Computed values

Compound & Symmetry & System & Theory & Remark & Result & experimental value \\
\hline
rhombohedral TaHf3C2N2 & #166 & substitutional Ti on the Hf site (Ti_Hf) (next to 6 N), 1 out of 12 & PBEsol & doubtful: it includes the strain energy of another functional's geometry & substitutional energy 0.2 eV & - \\
trigonal CuIrRb3CsC4 & #156 & - & HSE06 & - & calculated min. direct gap 1.324 eV & - \\
orthorhombic SrCsBr3 & #62 & (100)-oriented surface, 8.4 Å slab & rSCAN & - & ionization potential (IP) 6.9 eV & - \\
trigonal NbHfS4 & #164 & substitutional Ta on the Hf site (Ta_Hf), 1 out of 4 & PET-OMAD-S (machine-learned potential) & doubtful: it includes the strain energy of another functional's geometry & substitutional energy 1.4 eV & - \\
zinc blende GaAs & - & (110)-oriented surface, 8.0 Å slab & r2SCAN & - & electron affinity χ 3.9 eV & electron affinity 4.07 eV (single crystal, (110) face, photoelectric threshold minus gap) \\
tetragonal SnMg2SiN4 & #82 & (100)-oriented surface, 11.8 Å slab & PBE & - & E_vac − E_F 5.3 eV & - \\
tetragonal RuWTa2 & #123 & - & MACE-MPA-0 (machine-learned potential) & without LO-TO splitting & top zone-centre optical mode 195 cm^-1 & - \\
Nb2CSn MAX phase & #194 & neutral Nb-on-Sn antisite (Nb_Sn), vs. pure elements, 32 atoms/cell & r2SCAN+rVV10 & doubtful: it includes the strain energy of another functional's geometry & formation energy E_f 0.6 eV & - \\
hexagonal InMo3Te3 & #176 & (0001)-oriented surface, 11.5 Å slab & PBEsol & - & E_vac − E_F 4.6 eV & - \\
monoclinic InAl3P2As2 & #6 & - & PBEsol & - & crystallographic density D_x 3.708 g/cc; ⟨d_NN⟩ 2.408 Å; length of lattice vector a 5.670 Å; length of lattice vector b 4.013 Å; c-axis lattice parameter 8.020 Å; cell angle beta (conventional cell) 90.11 deg & - \\
GaSb-I & - & (110)-oriented surface, 6.5 Å slab & PBEsol & - & E_vac − E_F 4.6 eV & work function 4.76 eV (single crystal, (110) face, p-type) \\
orthorhombic WCrB2 & #38 & (010)-oriented surface, 6.1 Å slab & PBE & doubtful & density of states within about 0.2 eV of the Fermi energy 0.750 states/eV per atom & - \\
tetragonal GeS2 & #122 & (110)-oriented surface, 5.9 Å slab & HSE06 & - & electron affinity χ 4.3 eV & - \\
tetragonal Cu2CeGe2 & #139 & (100)-oriented surface, 8.2 Å slab & PBEsol & - & density of states within about 0.2 eV of the Fermi energy 1.833 states/eV per atom; near-E_F spin polarization 66.04 %; largest single-site spin moment (m_max) 0.815 Bohr magnetons & - \\
rhombohedral graphite (C) & - & with -0.75% equibiaxial strain applied parallel to (0001) & rev-vdW-DF2 & - & length of lattice vector a 2.447 Å; c-axis lattice parameter 9.960 Å & unstrained C (rhombohedral graphite, R-3m): a = 2.461, c = 10.072 Å \\
rhombohedral GaInNSb & #160 & (11-20)-oriented surface, 7.7 Å slab & PBE & doubtful: it includes the strain energy of another functional's geometry & surface formation energy 0.2 J/m² & - \\
rhombohedral CdPbSeTe & #160 & (11-20)-oriented surface, 4.4 Å slab & WC & - & ionization potential (IP) 5.3 eV & - \\
trigonal Sn2S2SeTe & #156 & neutral vacant Se site (Va_Se), 24 atoms per supercell & PBE+D3(BJ) & - & density of states within about 0.4 eV of the Fermi energy 0.278 states/eV per atom & - \\
Bi3SbTe6 & - & neutral vacant Te site (Va_Te) (site 5 of 6) in a sheet, 20 atoms per supercell & r2SCAN+rVV10 & doubtful & electron affinity χ 4.3 eV & - \\
MnBi2Se2Te2 & R3m & sheet, 1 layer & LDA & doubtful & electron affinity χ 4.1 eV & - \\
Ru2ZnSi & P4/mmm & (110) surface, 6.2 Å film & PBEsol & - & E_vac − E_F 4.8 eV & - \\
rhombohedral TaTiCN & #160 & neutral vacant Ta site (Va_Ta), 28 atoms per supercell & PBE & - & average outward movement of the atoms coordinating the defect site 0.053 Å; maximum atomic displacement in the host lattice 0.153 Å & - \\
3R-MoS2 & - & 2D sheet, 4-layer slab & LDA & - & electron effective mass m* 0.70 m_0 & - \\
Sn2S3Se & Cm & sheet, 1 layer & HSE06 & doubtful & ionization potential (IP) 7.0 eV & - \\
rhombohedral ZnSiN2 & #160 & (11-20)-oriented surface, 7.6 Å slab & PBE & - & ionization potential (IP) 5.5 eV & - \\
rhombohedral MnSe & #166 & substitutional P on the Se site (P_Se), 1 out of 14 & PBEsol & - & length of lattice vector a 3.726 Å; c-axis lattice parameter 9.021 Å; average nearest-neighbor distance at the 6-coordinate dopant site 2.382 Å; ΔV/V (per-atom volumes) -2.724 % & - \\
alpha-Cs3Sb2Cl9 & #150 & substitutional Te on the Cl site (Te_Cl) (5-fold site), 1 out of 18 & r2SCAN & - & calculated maximum bandgap in the neighbourhood of the Fermi energy 1.812 eV; calculated HOMO-LUMO gap 0.000 eV & undoped Cs3Sb2Cl9 (P321): optical gap 2.86 eV (single crystal, 295 K, UV-vis absorption edge) \\
hexagonal MoTiN2 & #187 & substitutional Sn on the Ti site (Sn_Ti), 1 out of 9 & PBEsol & - & density of states within about 0.4 eV of the Fermi energy 0.440 states/eV per atom & - \\
WMo2C3 & Cm & - & r2SCAN & - & volume 10 Å^3/atom & - \\
trigonal InCuSSe & #156 & - & PBEsol & - & length of lattice vector a 3.994 Å; c-axis lattice parameter 6.545 Å; crystallographic density D_x 5.315 g/cc; ⟨d_NN⟩ 2.380 Å; shortest interatomic distance 2.304 Å & - \\
3C-SiC & F-43m & neutral C vacancy, 32-atom cell & PBEsol & doubtful: the cell isn't fully relaxed & net magnetic moment of the simulation cell (spin only) 1.506 Bohr magnetons; largest single-site spin moment (m_max) 0.089 Bohr magnetons & - \\
rhombohedral Rh2S3 & #167 & (0001)-oriented surface, 7.9 Å slab & PET-OMAD-S+D3(BJ) (machine-learned potential) & - & surface formation energy 1.8 J/m² & - \\